tetragonal V5CoPt4 (space group P4/mmm, tetragonal)
functional: HSE06 hybrid DFT
calculated band gap: 0.00 eV

MgAgSn (space group F-43m), (110) surface, 9.1 Å film
functional: HSE06 hybrid DFT
work function: 4.39 eV

orthorhombic EuSeO3Cl (space group Pnma, orthorhombic)
functional: DFT (PBEsol)
lattice constant a: 7.190 Å
lattice constant b: 7.095 Å
lattice constant c: 8.940 Å

monoclinic Ga2AlB2P5 (space group Cm, monoclinic), (010) face, film 5.3 angstroms in thickness
functional: r2SCAN+D4
surface energy: 1.23 J/m²

trigonal ordered Hf0.25Zr0.75P (space group P3m1, trigonal), neutral P monovacancy (V_P) (site 3 of 4), 32-atom host supercell, chemical potentials taken from the elemental phases
functional: r2SCAN meta-GGA
formation energy: 4.12 eV

orthorhombic CaGa2Sn (space group Pnma, orthorhombic), Bi at the Sn position (Bi_Sn), sublattice concentration 1/8
functional: DFT (PBEsol)
remark: doubtful
density of states within about 0.4 eV of the Fermi level: 0.303 states/eV per atom

Mg3Pd2Ag3 (space group P-62m)
functional: DFT-LDA
density of states within about 0.4 eV of the Fermi level: 0.325 states/eV per atom

rhombohedral SnGe5Si8 (space group R3m, rhombohedral), neutral Ge-on-Si antisite defect (Ge_Si) (site 1 of 8), 42-atom supercell
functional: optB88-vdW
density of states within about 0.4 eV of the Fermi level: 0.090 states/eV per atom

monoclinic Sn2Si5C (space group Cm, monoclinic), (010) face, film 7.7 angstroms in thickness
functional: r2SCAN meta-GGA
work function: 4.84 eV

tetragonal ScPt2Ag (space group I4/mmm, tetragonal), Zr at the Sc position (Zr_Sc), sublattice concentration 1/8
functional: r2SCAN meta-GGA
density of states within about 0.4 eV of the Fermi level: 0.333 states/eV per atom

monoclinic Si3Ge2C3 (space group C2, monoclinic)
functional: GFN1-xTB (tight binding)
elastic Debye temperature: 629.6 K

tetragonal Ba2GeTe2F2 (space group P-4m2, tetragonal)
functional: HSE06 hybrid DFT
calculated widest gap near the Fermi level: 1.082 eV
calculated gap between filled and empty levels: 1.082 eV

AgAlS2 (space group P3m1), Te substituting for S (4-fold site), 5.56% Te
functional: r2SCAN meta-GGA
calculated widest gap near the Fermi level: 1.867 eV
calculated gap between filled and empty levels: 1.867 eV
measured: undoped AgAlS2 (I-42d): band gap 3.13 eV (single crystal, room-temperature gap)

2H-silicon carbide (space group P63mc, hexagonal), Ir at the Si position (Ir_Si), x_Ir = 2.78%
functional: optB88-vdW
remark: doubtful
net spin moment of the cell: 1 μB
largest spin moment on one atom: 0.373 μB

tetragonal YbRu2P2 (space group I4/mmm, tetragonal)
functional: r2SCAN meta-GGA
lattice constant a: 4.031 Å
lattice constant c: 9.583 Å

orthorhombic Ti5In6 (space group Immm, orthorhombic)
functional: PET-OMat-S (machine-learned potential)
bulk modulus: 83 GPa